Computed values

| Crystal | Space group | System | Method | Remark | Result | observed |
|---|---|---|---|---|---|---|
| NbMoSeS₂ | P1̄ | - | r²SCAN | - | mean ε2 of the transitions between bands from 800 to 2500 nm 10.2; mean absorption of a small sphere in water from 700 to 1350 nm 4.0 μm² per μm³; mean absorption of a small sphere in water from 400 to 700 nm 9.0 μm² per μm³ | - |
| TlSr₂SbO₆ | R3 | - | HSE06 | - | net magnetic moment 0.00 μB per atom | - |
| CaBe₂N₂ | I4/mmm | - | a learned potential, which relaxed it where DFT didn't | - | volume, as a learned potential alone relaxes it 8.86 Å³ per atom; formation energy, as a learned potential alone relaxes it -1.217 eV per atom; energy above rivals, as a learned potential alone relaxes it 18 meV per atom | - |
| NaFeO2 | Fd-3m | - | r²SCAN+U | - | holes' least distance to the next band, among the states near their edge 0.01 eV; hole mass in the lightest direction 2.68 mₑ; hole mass in the heaviest direction 2.68 mₑ; holes' distance to the next band at their edge 0.19 eV; distance from the electrons' edge to the other spin's 0.00 eV; distance from the holes' edge to the other spin's 0.00 eV | - |
| K₂ZnSbCl | P6₃/mmc | - | a calculation of effective masses (r²SCAN on HSE06's structure, without spin-orbit coupling) | - | hole mass in the lightest direction 0.27 mₑ; holes' distance to the next band at their edge 0.00 eV; electrons' least distance to the next band, among the states near their edge 0.00 eV; holes' least distance to the next band, among the states near their edge 0.00 eV; distance from the electrons' edge to the other spin's 0.00 eV; distance from the holes' edge to the other spin's 0.00 eV | - |
| BaMg₂Ga₂N₄ | P4/m | - | r²SCAN | - | calculated least direct gap 2.16 eV | - |
| PbMgO₃ | R3̄ | - | HSE06 | - | formation energy -1.56 eV per atom | - |
| Sr2FeH6 | Fm-3m | - | r²SCAN with independent particles and r²SCAN's gap, where absorption reaches 1 per μm | by direct transitions alone, 0.61 eV above the indirect gap | photon energy at which absorption reaches 1 per μm 2.47 eV | - |
| LiTc₂B₂ | P4/mbm | - | PBEsol with the coupling to phonons | - | Sommerfeld coefficient γ 6.40 mJ/(mol K²) | - |
| La3Ge2BrCl2 | C2/m | no spin | r²SCAN+rVV10 | - | formation energy -1.82 eV per atom | - |
| TcOs₃Pt₂Be₂ | P4mm | - | r²SCAN | - | volume 12.7 Å³ per atom | - |
| AuCu3-type ThSn₃ | - | - | r²SCAN+rVV10 | - | density 9.28 g/cm³; energy above competing phases -7 meV/atom; cohesive energy 4.66 eV/atom; states at Fermi level 0.68 per eV per atom | density 9.3 g/cm³ (L12, 298 K, X-ray powder diffraction) |
| LiCuO₂ | P2₁/c | - | G₀W₀@r²SCAN, before the exciton | - | calculated band gap by G0W0, before the exciton 1.70 eV | - |
| LiGaBr₄ | Cmcm | - | HSE06 | - | calculated band gap 4.03 eV | - |
| Ca₂Pd₂H₅ | P4/mmm | - | r²SCAN+rVV10 | - | net magnetic moment 0.00 μB per atom | - |
| rhombohedral PbZrO₃ | R3m | - | GGA-PBEsol | - | volume 14.5 Å³ per atom | PbZrO3 (Pbam): volume 14.25 Å³/atom (300 K, diffraction) |
| LuNiGa4 | Cmcm | - | GGA-PBEsol | - | net magnetic moment 0.00 μB per atom | - |
| MgB2S4 | I-4 | - | r²SCAN | - | formation energy -0.79 eV per atom | - |
| NaHf₂N₃ | Immm | - | GGA-PBEsol | - | density 9.93 g/cm³ | - |
| InAlSiO4 | P63 | - | HSE06 | - | calculated band gap 4.47 eV | - |
| Lu₆FeSb₂ | P6̄2m | - | GGA-PBEsol | - | net magnetic moment 0.00 μB per atom | - |
| LiRuCuSi | F-43m | - | r²SCAN | - | volume 11.6 Å³ per atom | - |
| NaHf₃N₄ | R3̄m | - | GGA-PBEsol | - | resistivity at 300 K 114.3 μΩ cm | - |
| TiV₃Mn₄As₄ | P4̄3m | - | GGA-PBE | - | largest atomic moment 1.55 μB; magnetisation 0.31 T; size of the spin polarisation at Fermi level 48 % | - |
| Sr₂AgCd | Fm3̄m | - | r²SCAN | - | formation energy -0.26 eV per atom | - |
| RaRuCl₆ | R3̄m | - | r²SCAN+rVV10 | - | density 4.35 g/cm³; energy above competing phases 15 meV/atom; cohesive energy 3.62 eV/atom | - |
| Pb₂OSe | P2₁/m | - | r²SCAN+rVV10 | - | density 8.70 g/cm³; cohesive energy 3.82 eV/atom | - |
| LiSc₂O₃ | C2/m | - | r²SCAN | - | ratio of the second-greatest to the greatest of the three principal plasma energies 0.99; mean ε2 of the transitions between bands from 800 to 2500 nm 1.2; mean absorption of a small sphere in water from 700 to 1350 nm 31.2 μm² per μm³; mean absorption of a small sphere in water from 400 to 700 nm 27.1 μm² per μm³ | - |
| Li₂Si | R3̄m | - | phonons alone in r²SCAN, at 300 K | - | mean free path of electrons at 300 K in r2SCAN 13.3 nm | - |
| K₂BaO₂ | P3̄m1 | - | r²SCAN | - | electronic permittivity 3.34 | - |
| LiAlSi₂S₆ | Fdd2 | - | HSE06 | - | calculated least direct gap 4.13 eV | - |
| ThAu₂N | Cmcm | - | r²SCAN | - | formation energy -1.07 eV per atom | - |